First-principles data

Compound	Space group	System	Method	Remark	Result	expt.
ScAlN₂	P3m1, no. 156	-	r²SCAN	-	cell volume per atom 12.4 A^3/atom	-
Au₃Pd₂Sn	C2/m, no. 12	in the unit cell of Au₃In₂Sn	GGA-PBEsol	-	mean nearest-neighbour (NN) spacing 2.759 angstrom; ⟨dNN⟩ (Pd site, 9-fold coordination) 2.932 angstrom	-
WAs₂O₇	P2₁/c, no. 14	+2.4% (010) biaxial strain	GGA-PBEsol	-	conduction-band effective mass 1.04 m_0	-
Li₂ClF	P4/mmm, no. 123	+3% [100] uniaxial strain, lateral dimensions fixed	PET-OMAD-S (machine-learned potential)	without LO-TO splitting	highest optical phonon frequency at Γ 507 cm^-1	-
MgCd2Te3	P3m1	-	GGA-PBEsol	-	unit-cell parameter a 4.584 angstrom; unit cell dimension c 11.19 angstrom; mass density 5.153 g cm⁻³; mean nearest-neighbour (NN) spacing 2.799 angstrom; shortest bond length from Te to its first coordination sphere 2.789 angstrom; maximum first-shell Te–neighbour separation r_max 2.816 angstrom	-
Ru₃Ni₃P₄	Pmm2, no. 25	-	GGA-PBE	-	cell volume per atom 13.1 A^3/atom	-
HfTi₂W₃N₆	P3m1, no. 156	-	PET-OMat-S (machine-learned potential)	-	shear modulus (VRH average) 185.6 GPa; isotropic Young's modulus in the Voigt–Reuss–Hill (VRH) scheme 464.0 GPa; elastic stiffness constant C11 507.2 GPa; elastic stiffness constant C12 175.2 GPa; elastic stiffness constant C13 203.3 GPa; elastic stiffness constant C33 627.2 GPa	-
Co₄NiSi₁₀	R3̄m, no. 166	+1% (0001) biaxial strain	GGA-PBEsol	-	cell volume per atom 12.7 A^3/atom	-
HfGe4SiN8	R3m	-	GGA-PBE	-	heat of formation -0.43 eV/atom	-
ScAl2As3	P-6m2	on the lattice of ScAl2P3	DFT-LDA	-	calculated bandgap 0.00 eV	-
GeSi₃O₈	C2/m, no. 12	-	HSE	-	calculated bandgap 6.28 eV	-
Pt	-	-	GGA-PBE	-	cell volume per atom 15.6 A^3/atom	volume 15.08 Å³/atom (diffraction)
inverse perovskite Ca₃SnO	-	+1.5% strain applied along the [001] axis	CHGNet 0.3.0+D3(BJ) (machine-learned potential)	-	lowest zone-center optical phonon frequency (negative if imaginary) -138.6 cm^-1	-
BaCaHf₂O₆	P4/mmm, no. 123	under 3 GPa	GGA-PBE	-	cell volume per atom 14.2 A^3/atom	-
rutile GeO₂	-	-	GGA-PBE	doubtful: it includes the strain energy of another functional's geometry	heat of formation -1.59 eV/atom	formation enthalpy -580.1 kJ/mol, or -2.004 eV/atom (298.15 K)
PbSrHf₂O₆	P6̄m2, no. 187	-	r²SCAN	-	conduction-band effective mass 0.51 m_0	-
α-GeTe	-	under 1.5 GPa	SevenNet-l3i5 (machine-learned potential)	-	lowest zone-center optical phonon frequency (negative if imaginary) 92.41 cm^-1	-
InAlPAs	R3m, no. 160	-1% (0001) biaxial strain	SevenNet-l3i5 (machine-learned potential)	-	cell volume per atom 24.4 A^3/atom	-
Na₄AlVO₆	F222, no. 22	-	SevenNet-l3i5 (machine-learned potential)	-	cell volume per atom 10.7 A^3/atom	-
InAs	P4/nmm, no. 129	-	PBE+D3(BJ)	doubtful	N(E) within ~0.2 eV of EF 0.196 states/eV per atom; c-axis unscreened plasma energy 2.119 eV; ρλ along the c-axis 47.79 10⁻¹⁶ Ω m²	-
TiPt7Si5Ge3	Pm	-	DFT-LDA	-	N(E) within ~0.4 eV of EF 0.395 states/eV per atom	-
Ba₂ScNbO₆	P4/mmm, no. 123	-2% (001) biaxial strain	GGA-PBEsol	-	cell volume per atom 13.5 A^3/atom	-
CuPt-ordered In₂PAs	R3m, no. 160	(101̄0) in-plane biaxial strain of +3%, no out-of-plane cell relaxation	GFN1-xTB (tight binding)	-	strain energy 19.20 meV atom⁻¹; mean in-plane normal stress in the tension-positive convention 3.518 GPa	-
rutile PdO₂	-	under 4 GPa	GGA-PBE	-	N(E) within ~0.2 eV of EF 0.809 states/eV per atom	-
SnSi2Ge3	I-4m2	-	DFT-LDA	-	cell volume per atom 23.3 A^3/atom	-
V₃CrO₈	Cmmm, no. 65	-	MACE-MPA-0 (machine-learned potential)	-	cell volume per atom 10.2 A^3/atom	-
GaAs	-	in the unit cell of GaP	PBEsol+SOC	doubtful	conduction-band effective mass 0.06 m_0	unstrained GaAs (F-43m): electron mass 0.07 m_e (300 K)
InAlN₂	Cm, no. 8	+2.4% (100) biaxial strain	PET-OMAD-S (machine-learned potential)	-	strain energy 14.21 meV atom⁻¹; mean in-plane normal stress in the tension-positive convention 7.102 GPa	-
Sr2ZrSnO6	I4/m	-0.8% biaxial strain in the (100) plane	rigid-ion Morse (force field)	-	cell volume per atom 13.6 A^3/atom	-
PdAg4Cd2In	R-3m	at 3 GPa	GGA-PBE	-	cell volume per atom 18.3 A^3/atom	-
ScInN2	P4/mmm	-	GGA-PBE	-	conduction-band effective mass 0.09 m_0	-
Hf₆O	P3̄1c, no. 163	-1% (0001) biaxial strain	r²SCAN	-	relative change in the (0001) interplanar spacing 0.562 %	-